First-principles data

PBEsol+SOC run on Nb1 Re2 Zr1 (space group P4/mmm), sheared by +3.38% between the [100] and [001] axes finished: computed E_gap = 0.00 eV
DFT (LDA) run on γ-MoNi3 finished: computed E_gap = 0.00 eV
DFT-PBEsol run on Al4 Ba1 Pd2 Sr1 (space group Amm2) finished: computed E_gap = 0.00 eV
DFT-HSE06 run on wurtzite InN, [11-20] axis strained uniaxially by -2.4% finished: computed E_gap = 0.67 eV [experiment: unstrained InN (P63mc): band gap 0.7 eV (photoluminescence)]
N12 run on LiNbO3-type ZnGeO3 finished: computed E_gap = 2.08 eV
LC-ωPBE run on K2 O4 Rb1 Re1 (space group I-4), +1.6% biaxial strain parallel to (001), zero out-of-plane strain finished: computed E_gap = 9.15 eV
SCAN run on Pd1 Pt3 (space group I4/mmm) finished: computed E_gap = 0.00 eV
r²SCAN+rVV10 run on O2 Pd1 Rb2 (space group Immm) finished: computed E_gap = 1.48 eV
HSE03 run on Sn2GePb5 (space group Pm) finished: computed E_gap = 0.00 eV
DD-r²SCANH run on KNaTeBr4Cl2 (space group C2) finished: computed E_gap = 4.46 eV
DFT-r2SCAN run on Al1 O3 Y1 (space group Pnma), at p = 6 GPa finished: computed E_gap = 6.30 eV
DFT (LDA) run on W3Ru (space group Fm-3m), on the lattice of Nb3Ru finished: computed E_gap = 0.00 eV
DFT-PBEsol run on Cu2ZnSiS2Te2 (space group Fmm2) (remark: doubtful: the gap is so narrow that the bands may be crossed or inverted) finished: computed E_gap = 0.10 eV
PBEsol+SOC run on SrLaZn3In (space group P3m1) finished: computed E_gap = 0.00 eV
DFT-r2SCAN run on double perovskite NaLa2TaO6, -2.4% biaxial strain parallel to (010), zero out-of-plane strain finished: computed E_gap = 4.53 eV
HISS run on Pb1 Se1 Sn4 Te4 (space group I4mm) finished: computed E_gap = 0.42 eV
N12-SX run on LaAuAl5 (space group P4/mmm) finished: computed E_gap = 0.00 eV
DFT-r2SCAN run on Ag2PdS2 (space group Cmc21), on the lattice of Na2PdS2 finished: computed E_gap = 0.23 eV
DFT-r2SCAN run on Nb8 Ni3 Ru1 (space group C2/m), (001) plane strained biaxially by -2% finished: computed E_gap = 0.00 eV
DFT-HSE06 run on L10 AuCu (space group P4/mmm) finished: computed E_gap = 0.00 eV
HISS run on Hf1 Pd2 Si1 (space group P63/mmc) finished: computed E_gap = 0.00 eV
optB88-vdW run on Pt1 S6 Sn1 Ti1 (space group P3m1) (remark: doubtful: the cells may differ in a second way, such as a distortion that only some of them made, so their differences needn't come from the stated change) finished: computed E_gap = 0.23 eV
DFT-HSE06 run on cubic perovskite SrSiO3, at p = 15 GPa finished: computed E_gap = 5.70 eV
DFT-HSE06 run on Al1 K2 Te4 Tl1 (space group I-42m) finished: computed E_gap = 1.40 eV